Computed values

Task: estimate the SevenNet-0 (machine-learned potential) result for Al3Ca4LiN6 [Im-3m] (remark: without LO-TO splitting).
Answer: ω_max(Γ) 957 cm⁻¹

Task: estimate the DFT-r2SCAN result for CoMo3 [Pm-3n].
Answer: average DOS within approximately ±0.2 eV of the Fermi level 0.825 states/eV per atom, degree of spin polarisation around EF -26.35 % and maximum spin magnetic moment on a single atom 1.690 μB

Task: estimate the SevenNet-0 (machine-learned potential) result for AuInNiPd [Pmmm] (remark: doubtful: it relaxed to a cell whose proportions differ from the given one's by over 8%).
Answer: bulk modulus K 130 GPa

Task: estimate the DFT-HSE06 result for Si4SrY [I-4m2] (lattice parameters set to SrYAl4 values) (remark: without LO-TO splitting).
Answer: ω_max(Γ) 398 cm⁻¹

Q: What does r²SCAN+D4 give for Ga2SiS [I-42d] (+2% uniaxial strain along [100], other dimensions held) (remark: without LO-TO splitting)?
A: The ω_max(Γ) is 408 cm⁻¹.

Task: estimate the DFT-r2SCAN result for MgBeGeSiAs4 [I-4] (remark: without LO-TO splitting).
Answer: ω_max(Γ) 474 cm⁻¹

Task: estimate the DFT-PBEsol result for Ge2PdPt5Si [Amm2].
Answer: average DOS within approximately ±0.2 eV of the Fermi level 0.220 states/eV per atom, G_VRH 50.91 GPa, modulus of elasticity (Hill average) 141.7 GPa, ν_VRH 0.392, longitudinal wave speed cL in a polycrystal 4.276 km/s and isotropic aggregate VS 1.805 km/s

Q: What does r²SCAN+SOC give for AuHgPd2Sc2 [Amm2]?
A: The volume is 17.9 Å^3/atom.

Q: What does DFT-r2SCAN give for Si2Ti2V [P4/mbm] (+1% uniaxial strain parallel to [110])?
A: The average DOS within approximately ±0.2 eV of the Fermi level is 0.501 states/eV per atom, the E_strain is 1.299 meV/atom and the uniaxial stress (tension positive) is 2.732 GPa.

Q: What does optPBE-vdW give for AsBiK2Li4 [Pmm2]?
A: The volume is 26.4 Å^3/atom.

Q: What does DFT (LDA) give for CdP2Sb2Si2Zn [C2]?
A: The electron effective mass is 0.15 mₑ.

Task: estimate the DFT-PBEsol result for Cd2Fe9Zn [Cmmm] (remark: doubtful: the cell and its end members may not have kept one structure).
Answer: ΔE_mix vs. P4/mmm Fe3Zn and P4/mmm Fe3Cd 56.07 meV/atom

Task: estimate the DFT (LDA) result for pyrite-type PtBi2 [Pa-3].
Answer: computed electronic band gap 0.00 eV
Experimentally, it has a band gap of 0 eV (a metal, no gap).

Task: estimate the DFT-HSE06 result for Sr2GeO4 [I4/mmm] (-1% biaxial strain in the (001) plane).
Answer: computed min. direct gap 5.082 eV

Task: estimate the DFT-r2SCAN result for Ta3VNb2Ru2 [Fmmm].
Answer: mass density 12.63 g/cc, average nearest-neighbor distance 2.742 Å, lattice parameter a 6.348 Å, lattice parameter b 8.946 Å, lattice constant c 9.090 Å and mean separation ⟨d⟩ between tantalum and its 8 closest neighbors 2.757 Å

Q: What does mTASK give for calcium silicon nitride (CaSiN2) [I-42d] (remark: doubtful)?
A: The hole effective mass (harmonic mean over directions) is 1.311 mₑ.

Task: estimate the DSH result for dimagnesium tricarbide (Mg2C3) [Pnnm] ((001) in-plane biaxial strain of -3.6%).
Answer: computed electronic band gap 3.33 eV

Task: estimate the LAK result for NaAg2PoF [P4/mmm].
Answer: average DOS within approximately ±0.4 eV of the Fermi level 0.083 states/eV per atom

Task: estimate the MS-PBEl result for C3Nb2Ta [P4/nmm].
Answer: average DOS within approximately ±0.4 eV of the Fermi level 0.324 states/eV per atom

Q: What does DFT-r2SCAN give for AlB3N4 [P-4m2]?
A: The computed min. direct gap is 4.048 eV.

Task: estimate the HSE06+D3(BJ) result for Bi3SbTe4I4 [P3m1].
Answer: bulk modulus K 27 GPa

Task: estimate the PET-MAD-S 1.6 (machine-learned potential) result for ordered TiSi0.75Ge0.25 [C2/m].
Answer: bulk modulus K 126 GPa

Q: What does DFT-HSE06 give for Co2NiSn3 [C2/m] (on the lattice of Co2NiAl3)?
A: The average DOS within approximately ±0.2 eV of the Fermi level is 0.327 states/eV per atom.

Q: What does DFT-HSE06 give for Cu2GeMgSe3Te [Cm]?
A: The volume is 24.2 Å^3/atom.